Computed values

Mn-Co-Ga compound MnCo2Ga3 in P4/mmm, (001) surface plane, outermost layer Mn, subsurface Ga and, on the other side, outermost layer Ga, subsurface Co, Ga and Co; r2SCAN; avg. surface energy γs 1.66 J m⁻²; mean direction-averaged surface stress (tensile positive) -1.0 N/m
barium dodecahydro-closo-dodecaborate in P31c, (11-20) surface plane, outermost layer a half layer of H, subsurface a half layer of H, a half layer of H, B, BH, B, a half layer of H and B, from the bulk band edges; HSE06; electron affinity 1.48 eV
yttrium scandium oxide (Y3ScO6) in R-3, scandium monovacancy (VSc), site 3b at 0 0 0.5; r²SCAN with HSE06 band edges; no. of unpaired electrons for defect charge -2 1; no. of unpaired electrons for defect charge -3 0.00
CuInGeSe4 in I-4, Se vacancy, in the growth that favours it most; r²SCAN+rVV10 with HSE06 band edges; defect formation energy at the valence band maximum (q = +2) 1.44 eV; defect formation energy at the valence band maximum (q = +1) 2.14 eV; defect formation energy at the valence band maximum (q = 0) 1.66 eV; defect formation energy at the valence band maximum (q = -1) 3.06 eV; defect formation energy at the valence band maximum (q = -2) 4.58 eV
IGZO in P2/m, nitrogen dopant on an oxygen site complexed with a gallium monovacancy (NO–VGa), an ordered alloy; HSE06 (remark: the host may rearrange around N_O–v_Ga(+4); N_O–v_Ga(+4) may not be converged; shallow levels aren't counted); most positive stable charge state 4 e
YSi3N5 in P2_12_12_1, aluminum dopant on a silicon site (AlSi), site 4a at 0.04 0.96 0.04; HSE06 (remark: further charges may be stable); (0/−) defect level above the top of the valence band 0.84 eV; (0/−) defect level below the bottom of the conduction band 4.30 eV
potassium vanadium oxide (KV4O8) in C2/m; r²SCAN+U; average volume per atom 11.2 A^3/atom; vs experiment: KV4O8 (I4/m): volume 11.13 Å³/atom (diffraction)
aluminum nitride, chromium interstitial migration, wurtzite, charge state +3, unpaired electrons: 3; RPA+ on HSE06's orbitals (remark: this method missed its lab check); activation energy for migration in the (0 0 1) plane 2.52 eV
chromium selenide (Cr5Se8) in C2/m, (20-1) surface plane, outermost layer 3 Se, subsurface Se; r2SCAN; electron work function 6.13 eV
ZnBa2Si2O7 in C2/c, (001) surface plane, outermost layer a half layer of ZnO, subsurface O; r2SCAN; surface formation energy 1.15 J m⁻²
β-Ga2O3 in C2/m, Cl on O's site next to F on O's site; HSE06; E_bind for Cl(O)^{•} + F(O)^{•} ⇌ (Cl(O)-F(O))^{••} (positive means attraction) -0.22 eV
lanthanum cobalt nickel phosphide (La2Co3NiP4) in P-4m2, (001) surface plane, outermost layer a half layer of La, subsurface Co; r2SCAN; electron work function 1.89 eV
ZrIr0.25Pd0.75Ge in Pnma, random mixed crystal; r2SCAN; mixing enthalpy ΔH_mix 9.4 meV per atom; regular-solution interaction parameter 0.151 eV per shared site; density ρ 9.48 g cm⁻³; relative volume deviation from Vegard's law -0.1 %
gadolinium yttrium oxide (Gd3YO6) in R-3, (21-34) surface plane, outermost layer GdO2, subsurface Gd; r2SCAN; surface formation energy 1.24 J m⁻²
PdAu2F8 in P21/c; r2SCAN; distance to the convex hull 0.0 meV per atom; cohesion energy 2.91 eV/atom; density ρ 6.86 g cm⁻³; formation energy per atom including spin-orbit coupling -1.295 eV/atom
Cu-Ag compound Cu7Ag in Cmmm, (010) surface plane, outermost layer 2 Cu, subsurface Cu; r2SCAN; electron work function 4.42 eV